| compound | symmetry | functional | remark | result | expt. |
|---|---|---|---|---|---|
| LaSc2UO6 | Pmc21 | r2SCAN+U | - | maximum on-site magnetic moment 2.39 μ_B; magnetic polarization J 0.00 T; energy by which FM order is favored over the best competing order -8 meV per magnetic atom | - |
| Sr3Ni2O5F2 | I4/mmm, #139 | DFT-r2SCAN | - | maximum on-site magnetic moment 0.94 μ_B; magnetic polarization J 0.00 T; magnitude of the spin polarization at the Fermi level 0.0 %; energy by which FM order is favored over the best competing order -96 meV per magnetic atom | - |
| Mn2CuGa | F-43m, #216 | r2SCAN+rVV10 | - | maximum on-site magnetic moment 3.67 μ_B; magnetic polarization J 0.06 T; magnitude of the spin polarization at the Fermi level 18 %; energy by which FM order is favored over the best competing order -222.8 meV per magnetic atom | - |
| LiVF3 | P6322 | r2SCAN+U | - | maximum on-site magnetic moment 2.31 μ_B; magnetic polarization J 0.67 T; energy by which FM order is favored over the best competing order 1.1 meV per magnetic atom | - |
| GdScB4 | P6/mmm, #191 | DFT-r2SCAN | - | maximum on-site magnetic moment 7.10 μ_B; magnetic polarization J 1.28 T; magnitude of the spin polarization at the Fermi level 12 %; energy by which FM order is favored over the best competing order 5 meV per magnetic atom | - |
| U8C7As4 | P2/m, #10 | DFT-r2SCAN | - | maximum on-site magnetic moment 2.01 μ_B; magnetic polarization J 0.00 T; magnitude of the spin polarization at the Fermi level 0.0 %; energy by which FM order is favored over the best competing order -41 meV per magnetic atom | - |
| antiperovskite Ba3PbN | - | DFT-PBE | - | maximum on-site magnetic moment 0.26 μ_B; magnetic polarization J 0.03 T; magnitude of the spin polarization at the Fermi level 19 %; energy by which FM order is favored over the best competing order 4 meV per magnetic atom | - |
| URuGe | Pnma, #62 | DFT-r2SCAN | the magnetic order is undecided | maximum on-site magnetic moment 1.90 μ_B; magnitude of the spin polarization at the Fermi level 0.0 % | - |
| CrNiRh | P2_1/m, #11 | DFT-r2SCAN | - | maximum on-site magnetic moment 2.86 μ_B; magnetic polarization J 0.00 T; magnitude of the spin polarization at the Fermi level 0.0 %; energy by which FM order is favored over the best competing order -290 meV per magnetic atom | - |
| Th2Co17 | R-3m | DFT-r2SCAN | - | maximum on-site magnetic moment 1.91 μ_B; magnetic polarization J 1.27 T; magnitude of the spin polarization at the Fermi level 69 %; energy by which FM order is favored over the best competing order 95 meV per magnetic atom | saturation moment per atom = 1.27 μB (Th2Zn17 type, 0 K) |
| CrCoB2 | Pnma | DFT-PBE | - | maximum on-site magnetic moment 1.21 μ_B; magnetic polarization J 0.00 T; magnitude of the spin polarization at the Fermi level 0.0 %; energy by which FM order is favored over the best competing order -35 meV per magnetic atom | - |
| CuNiO2 | I4_1/amd, #141 | DFT-r2SCAN | - | maximum on-site magnetic moment 1.57 μ_B; magnetic polarization J 0.00 T; energy by which FM order is favored over the best competing order -85 meV per magnetic atom | - |
| VO | P63/mmc | r2SCANh | - | maximum on-site magnetic moment 2.09 μ_B; magnetic polarization J 0.00 T | - |
| Cu2V2O7 | Fdd2, #43 | r2SCAN+U | - | maximum on-site magnetic moment 0.65 μ_B; magnetic polarization J 0.00 T; energy by which FM order is favored over the best competing order -9 meV per magnetic atom | ordered moment = 0.93 μB (for Cu, neutron diffraction) |
| Gd2AgAu2 | I4mm, #107 | DFT-r2SCAN | - | maximum on-site magnetic moment 7.17 μ_B; magnetic polarization J 0.00 T; magnitude of the spin polarization at the Fermi level 0.0 %; energy by which FM order is favored over the best competing order -17 meV per magnetic atom | - |
| Ba2CoF6 | I4/mmm, #139 | DFT-r2SCAN | - | maximum on-site magnetic moment 2.54 μ_B; magnetic polarization J 0.00 T | - |